DFT results

cesium calcium iodide [Pm-3m, No. 221] by HSE06 => calculated least direct gap 5.08 eV
yttrium fluoride [Cmcm, No. 63] by HSE06 => calculated least direct gap 9.86 eV
scandium niobate [C2, No. 5] by HSE06 => calculated least direct gap 4.04 eV [experiment: ScNbO4 (monoclinic wolframite-type, P2/c): band gap 4.8 eV (powder, UV-vis diffuse reflectance)]
Ti2N2IBr [P21/m, No. 11] by HSE06 => calculated least direct gap 0.51 eV
Cs2LiAlCl6 [Fm-3m, No. 225] by HSE06 => calculated least direct gap 5.35 eV, density 3.26 g/cm³
Li2CdSiTe4 [I-42m, No. 121] by HSE06 => calculated least direct gap 2.12 eV, density 4.53 g/cm³, energy above competing phases 0 meV/atom
K2S2O7 [C2/c] by HSE06 => calculated least direct gap 7.54 eV
Pb2GaF7 [Fm-3m, No. 225] by HSE06 => calculated least direct gap 1.24 eV
GeSi2O6 [C2, No. 5] by HSE06 => calculated least direct gap 6.99 eV
LuBi2S4Cl [C2/m, No. 12] by HSE06 => calculated least direct gap 2.81 eV
BiAlF6 [Fm-3m, No. 225] by HSE06 => calculated least direct gap 7.37 eV
LiInTe2 [P3m1] by HSE06 => calculated least direct gap 1.57 eV [experiment: LiInTe2 (chalcopyrite, I-42d): band gap 1.46 eV]